Relaxed structures from a DFT study of Er on Ba's site in BaTiO3 (P4mm)

They can include metastable forms and reference structures, such as a clean host or a free molecule. Learned potentials proposed many of the starting structures, and made any amorphous part.

A periodic cell (Ba11ErO36Ti12, charge +1), relaxed in r2SCAN with forces of up to 0.24 eV/Å left:
60
Lattice="-3.972 -7.944 -4.1134 3.972 -7.944 4.1134 -7.944 3.972 4.1134" pbc="T T T"
Ti -5.888 -6.015 -2.168
O -1.968 -11.932 -2.019
O -1.979 -7.94 -1.957
O -7.961 -5.945 -2.018
O -3.96 -5.949 -1.963
O -1.964 -3.949 -2.022
O -3.959 -9.934 -1.944
O -5.951 -7.931 -1.947
Ba -3.98 -7.945 -0.001
Ba -7.955 -3.985 -0.041
Ba -3.961 -3.964 -0.021
O -1.885 -14.01 0.115
O -5.976 -9.948 0.143
O -1.984 -9.929 0.134
O -5.956 -5.958 0.118
O -1.98 -5.961 0.122
O -10.043 -5.864 0.116
O -5.961 -1.984 0.101
O -1.845 -1.846 0.108
Ti -9.993 -5.899 1.944
Ti -5.995 -5.944 1.948
Ti -9.969 -2.044 1.946
Ti -5.978 -1.995 1.936
Ti -1.953 -1.953 1.941
Ti -1.993 -9.957 1.964
Ti -5.943 -9.905 1.97
Ti -2.019 -5.975 1.955
O -1.968 -11.916 2.099
O -3.994 -9.957 2.125
O 0.03 -9.906 2.117
O -5.993 -7.973 2.131
O -1.988 -7.944 2.121
O -7.951 -5.95 2.082
O -3.968 -5.961 2.1
O 0.032 -5.982 2.116
O -5.956 -3.969 2.097
O -1.96 -3.955 2.075
O -7.942 -1.99 2.078
O -3.951 -1.968 2.063
O -5.988 0.023 2.117
O -6.081 -11.924 2.216
O -7.946 -10.056 2.211
O 2.11 -7.942 2.188
Ba -3.953 -3.96 4.007
Ba -7.969 -7.953 4.083
Ba -3.978 -7.947 4.079
Ba 0.007 -7.949 4.09
Ba -7.961 -3.97 4.091
Ba 0.01 -3.982 4.095
Ba -7.969 0.006 4.076
Ba -3.978 0.009 4.077
O -6.05 -10.018 4.234
O -5.952 -5.936 4.218
O -1.999 -5.936 4.231
O -5.939 -1.999 4.221
Ti -5.987 -5.999 6.054
Ti -1.944 -5.987 6.064
Ti -5.998 -1.948 6.059
O -3.975 -5.845 6.292
Er -3.995 -4.002 7.603

A periodic cell (Ba25ErO78Ti26, charge +1), relaxed in r2SCAN:
130
Lattice="11.9159 3.972 0 0 11.9159 -4.1134 3.972 0 12.3402" pbc="T T T"
Ti 5.936 9.933 -2.151
Ti 1.921 9.999 -2.158
Ti 9.967 13.968 -2.162
Ti 9.919 9.976 -2.15
O 1.981 7.946 -2.026
O 5.968 7.934 -1.993
O 3.97 9.931 -2.029
O 7.964 9.919 -1.998
O 11.925 9.922 -1.994
O 5.975 11.914 -1.998
O 9.949 11.918 -2.028
O 7.974 13.906 -2.034
O 1.988 11.916 -1.931
O 11.92 13.9 -1.933
Ba 3.963 3.966 -0.011
Ba 7.954 3.974 -0.016
Ba 7.954 7.939 -0.019
Ba 11.916 7.935 -0.016
Ba 3.968 7.952 -0.026
Ba 3.979 11.914 -0.024
Ba 7.956 11.924 -0.03
Ba 11.914 11.917 -0.004
O 1.861 1.856 0.125
O 5.963 1.983 0.11
O 10.065 5.829 0.123
O 1.989 5.965 0.111
O 5.954 5.955 0.112
O 1.99 9.925 0.128
O 5.967 9.923 0.108
O 9.934 9.938 0.114
O 9.931 13.9 0.136
Ti 5.951 1.983 1.95
Ti 1.993 5.936 1.949
Ti 5.974 5.952 1.949
Ti 5.967 9.915 1.946
Ti 1.935 1.941 1.954
Ti 9.982 5.91 1.95
Ti 1.988 9.91 1.958
Ti 9.937 9.911 1.951
Ti 9.931 13.889 1.965
O 3.971 1.975 2.082
O 1.985 3.961 2.085
O 5.962 3.969 2.112
O 3.976 5.955 2.112
O 7.963 5.95 2.081
O 1.991 7.943 2.119
O 5.971 7.939 2.111
O 9.943 7.934 2.084
O 3.985 9.926 2.104
O 7.952 9.923 2.111
O 11.922 9.929 2.115
O 5.97 11.916 2.099
O 9.932 11.916 2.123
O 11.922 13.903 2.129
O 9.94 3.975 2.18
O 11.923 5.958 2.179
Ba 3.981 11.908 4.03
Ba 3.972 3.958 4.075
Ba 7.946 3.97 4.095
Ba 11.913 3.974 4.131
Ba 3.982 7.931 4.079
Ba 7.966 7.929 4.08
Ba 11.918 7.943 4.096
Ba 7.959 11.905 4.082
Ba 11.921 11.902 4.084
O 1.992 1.992 4.247
O 5.967 1.987 4.226
O 5.969 5.964 4.244
O 5.957 9.938 4.238
O 13.91 9.928 4.249
O 13.923 13.912 4.245
O 9.929 5.966 4.258
O 9.932 9.924 4.252
O 9.934 13.896 4.258
Ti 5.963 1.967 6.063
Ti 5.965 5.922 6.079
Ti 13.903 5.939 6.076
Ti 9.93 5.951 6.088
Ti 6.001 9.894 6.069
Ti 9.97 9.923 6.089
Ti 13.924 9.888 6.083
Ti 9.931 13.893 6.091
Ti 13.887 13.867 6.077
O 3.983 1.996 6.221
O 7.944 1.992 6.236
O 5.963 3.982 6.229
O 9.932 3.98 6.245
O 13.907 3.977 6.226
O 3.979 5.962 6.232
O 7.94 5.974 6.241
O 11.923 5.97 6.242
O 5.939 7.976 6.245
O 9.927 7.961 6.244
O 13.907 7.959 6.239
O 11.924 9.945 6.233
O 7.922 9.96 6.244
O 9.946 11.924 6.238
O 13.931 11.949 6.246
O 11.946 13.925 6.243
O 3.98 10.049 6.311
O 5.843 11.913 6.317
Er 3.981 11.908 7.609
Ba 3.975 3.971 8.206
Ba 7.948 3.973 8.204
Ba 11.912 3.969 8.205
Ba 11.911 7.942 8.214
Ba 3.973 7.956 8.203
Ba 7.939 7.95 8.209
Ba 7.937 11.91 8.21
Ba 11.926 11.918 8.215
O 9.942 9.932 8.348
O 14.039 14.033 8.348
O 5.951 1.967 8.358
O 5.958 5.947 8.357
O 13.923 5.94 8.358
O 9.93 5.958 8.365
O 13.907 9.919 8.352
O 5.828 10.06 8.352
Ti 5.982 2.017 10.189
Ti 5.927 6.01 10.194
Ti 9.889 5.955 10.204
Ti 13.872 5.987 10.193
O 7.945 5.947 10.345
O 3.979 1.859 10.431
O 7.927 1.956 10.357
O 5.939 3.933 10.36
O 9.922 3.962 10.351
O 14.03 3.969 10.433
O 11.949 5.924 10.359
O 13.935 7.907 10.36

A periodic cell (Ba11ErO36Ti12, charge +1), relaxed in HSE06 with forces of up to 0.14 eV/Å left:
60
Lattice="-3.972 -7.944 -4.1134 3.972 -7.944 4.1134 -7.944 3.972 4.1134" pbc="T T T"
Ti -5.891 -6.017 -2.18
O -1.971 -11.935 -2.013
O -1.979 -7.943 -1.953
O -3.961 -5.95 -1.951
O -7.964 -5.949 -2.016
O -1.97 -3.95 -2.018
O -3.955 -9.929 -1.936
O -5.949 -7.927 -1.934
Ba -7.951 -3.986 -0.059
Ba -3.974 -7.945 -0.012
Ba -3.967 -3.967 -0.031
O -1.887 -14.002 0.147
O -1.978 -5.963 0.145
O -10.038 -5.868 0.14
O -5.961 -1.983 0.129
O -1.851 -1.858 0.134
O -5.974 -9.945 0.167
O -1.982 -9.929 0.161
O -5.957 -5.959 0.151
Ti -1.994 -9.956 1.945
Ti -5.944 -9.901 1.949
Ti -2.025 -5.973 1.932
Ti -9.999 -5.901 1.926
Ti -6.004 -5.94 1.935
Ti -9.975 -2.051 1.926
Ti -5.985 -1.997 1.918
Ti -1.959 -1.953 1.922
O -1.965 -11.911 2.098
O -3.99 -9.953 2.128
O 0.032 -9.911 2.124
O -5.98 -7.971 2.131
O -1.987 -7.939 2.124
O -3.961 -5.96 2.107
O 0.04 -5.979 2.12
O -7.943 -5.949 2.083
O -5.952 -3.966 2.099
O -1.962 -3.949 2.077
O -7.939 -1.996 2.08
O -3.947 -1.963 2.066
O -5.98 0.025 2.116
O -6.061 -11.922 2.214
O -7.939 -10.035 2.209
O 2.089 -7.943 2.185
Ba -3.965 -3.958 3.999
Ba -7.967 -7.95 4.056
Ba -3.977 -7.947 4.07
Ba 0.011 -7.949 4.065
Ba -7.954 -3.972 4.072
Ba 0.005 -3.98 4.07
Ba -7.969 0 4.055
Ba -3.984 0.007 4.064
O -5.953 -5.944 4.247
O -5.94 -1.995 4.25
O -6.044 -10.016 4.258
O -1.996 -5.934 4.253
Ti -5.994 -6.006 6.036
Ti -1.946 -5.991 6.041
Ti -6.004 -1.947 6.042
O -3.973 -5.865 6.295
Er -4.001 -3.997 7.61

A periodic cell (Ba11ErO36Ti12, net moment 1 μB), relaxed in HSE06 with forces of up to 0.16 eV/Å left:
60
Lattice="-3.972 -7.944 -4.1134 3.972 -7.944 4.1134 -7.944 3.972 4.1134" pbc="T T T"
Ti -5.902 -5.998 -2.144
O -1.958 -11.937 -2
O -1.958 -7.968 -1.962
O -3.941 -9.959 -1.935
O -5.955 -8.036 -1.915
O -3.867 -5.95 -1.93
Ba -7.974 -3.963 -0.054
Ba -3.965 -7.945 -0.008
Ba -3.952 -3.949 -0.029
O -1.823 -14.065 0.103
O -5.968 -9.969 0.142
O -1.971 -9.918 0.138
O -5.961 -5.956 0.102
O -1.957 -5.964 0.132
O -10.04 -5.879 0.14
O -5.961 -1.976 0.113
O -1.861 -1.856 0.129
Ti -1.967 -9.965 1.942
Ti -5.939 -9.91 1.937
Ti -2.036 -5.952 1.937
Ti -10.027 -5.895 1.932
Ti -6.028 -5.936 1.916
Ti -9.999 -2.055 1.93
Ti -5.982 -1.993 1.912
Ti -1.957 -1.903 1.936
O -1.961 -11.83 2.096
O -4.008 -9.945 2.113
O 0.04 -9.89 2.115
O -5.982 -7.972 2.101
O -1.983 -7.92 2.127
O -7.911 -5.964 2.068
O -3.961 -5.968 2.078
O 0.054 -5.975 2.134
O -5.957 -3.984 2.078
O -1.966 -3.998 2.085
O -7.916 -2.001 2.082
O -3.988 -1.986 2.067
O -9.893 0.045 2.087
O -6.004 0.023 2.11
O -4.068 2.004 2.102
O -6.089 -11.909 2.212
O -7.933 -10.024 2.17
Ba -3.972 -3.961 3.988
Ba -7.957 -7.965 4.058
Ba -3.977 -7.954 4.056
Ba 0.014 -7.939 4.06
Ba -7.946 -3.963 4.078
Ba 0.008 -3.991 4.075
Ba -7.975 0.002 4.056
Ba -4.005 -0.007 4.063
O -6.051 -10.018 4.238
O -5.945 -5.947 4.221
O -2.016 -5.934 4.245
O -5.946 -1.989 4.246
Ti -5.975 -6.007 6.024
Ti -1.951 -5.987 6.047
Ti -6.008 -1.941 6.058
O -4.001 -5.838 6.303
O -5.852 -3.966 6.265
Er -4.04 -3.948 7.6

A periodic cell (Ba11ErO36Ti12, charge +1), relaxed in DD-RSH-CAM with forces of up to 0.19 eV/Å left:
60
Lattice="-3.972 -7.944 -4.1134 3.972 -7.944 4.1134 -7.944 3.972 4.1134" pbc="T T T"
Ti -5.885 -6.023 -2.182
O -1.97 -11.934 -2.008
O -1.981 -7.941 -1.958
O -7.964 -5.951 -2.019
O -3.959 -5.955 -1.958
O -1.971 -3.946 -2.014
O -3.953 -9.925 -1.943
O -5.95 -7.928 -1.944
Ba -7.952 -3.984 -0.057
Ba -3.982 -7.944 -0.02
Ba -3.974 -3.968 -0.036
O -10.035 -5.865 0.147
O -5.962 -1.982 0.137
O -1.854 -1.86 0.14
O -1.882 -14.005 0.153
O -5.974 -9.946 0.178
O -1.983 -9.928 0.17
O -5.959 -5.96 0.158
O -1.979 -5.964 0.153
Ti -1.994 -9.96 1.946
Ti -2.027 -5.974 1.932
Ti -10.005 -5.898 1.923
Ti -6.01 -5.938 1.933
Ti -9.976 -2.052 1.922
Ti -5.988 -2 1.916
Ti -1.96 -1.955 1.919
Ti -5.946 -9.898 1.953
O -1.97 -11.912 2.095
O -3.988 -9.952 2.123
O 0.033 -9.912 2.12
O -5.977 -7.971 2.127
O -1.989 -7.937 2.12
O -3.954 -5.959 2.103
O 0.043 -5.976 2.119
O -7.939 -5.948 2.088
O -5.949 -3.966 2.097
O -1.964 -3.947 2.075
O -7.936 -1.992 2.083
O -3.943 -1.964 2.064
O -5.979 0.024 2.108
O -6.062 -11.923 2.212
O -7.938 -10.039 2.21
O 2.096 -7.941 2.19
Ba -3.97 -3.957 3.996
Ba -7.959 -7.953 4.057
Ba -3.986 -7.945 4.07
Ba 0.01 -7.949 4.057
Ba -7.944 -3.967 4.075
Ba 0.001 -3.981 4.059
Ba -7.959 0.002 4.058
Ba -3.99 0.003 4.063
O -6.046 -10.02 4.264
O -5.952 -5.943 4.25
O -1.997 -5.936 4.264
O -5.938 -1.993 4.256
Ti -5.996 -6.005 6.032
Ti -1.944 -5.994 6.044
Ti -6.009 -1.943 6.038
O -3.972 -5.862 6.298
Er -3.998 -3.999 7.613

A periodic cell (Ba11ErO36Ti12, net moment 1 μB), relaxed in DD-RSH-CAM with forces of up to 0.12 eV/Å left:
60
Lattice="-3.972 -7.944 -4.1134 3.972 -7.944 4.1134 -7.944 3.972 4.1134" pbc="T T T"
Ti -5.905 -5.997 -2.15
O -1.962 -11.935 -1.999
O -1.959 -7.962 -1.975
O -3.941 -9.958 -1.946
O -5.956 -8.053 -1.925
O -3.85 -5.948 -1.942
Ba -7.967 -3.971 -0.061
Ba -3.972 -7.944 -0.028
Ba -3.953 -3.955 -0.041
O -1.827 -14.062 0.087
O -1.976 -9.909 0.148
O -5.962 -5.957 0.111
O -1.956 -5.966 0.148
O -10.033 -5.887 0.147
O -5.963 -1.974 0.125
O -1.871 -1.875 0.127
O -5.966 -9.971 0.167
Ti -1.978 -9.957 1.941
Ti -5.941 -9.906 1.946
Ti -2.033 -5.962 1.937
Ti -10.011 -5.902 1.927
Ti -6.018 -5.941 1.912
Ti -9.988 -2.055 1.92
Ti -5.984 -1.997 1.911
Ti -1.957 -1.923 1.925
O -1.961 -11.819 2.094
O -4.002 -9.938 2.116
O 0.044 -9.889 2.109
O -5.983 -7.965 2.102
O -1.986 -7.917 2.128
O -7.919 -5.96 2.069
O -3.968 -5.964 2.078
O 0.049 -5.973 2.133
O -5.961 -3.981 2.075
O -1.968 -3.988 2.084
O -7.917 -2.002 2.081
O -3.985 -1.993 2.064
O -9.891 0.047 2.082
O -6 0.022 2.107
O -4.076 2.003 2.102
O -6.086 -11.909 2.218
O -7.929 -10.019 2.176
Ba -3.975 -3.957 3.988
Ba -7.962 -7.96 4.059
Ba -3.978 -7.948 4.059
Ba 0.015 -7.94 4.063
Ba -7.943 -3.962 4.074
Ba 0.003 -3.987 4.071
Ba -7.969 -0.003 4.053
Ba -3.999 -0.014 4.055
O -6.033 -10.007 4.238
O -5.947 -5.946 4.231
O -2.022 -5.933 4.255
O -5.945 -1.989 4.267
Ti -5.98 -6.004 6.027
Ti -1.957 -5.987 6.048
Ti -6.009 -1.94 6.074
O -3.996 -5.843 6.305
O -5.853 -3.97 6.267
Er -4.044 -3.946 7.605
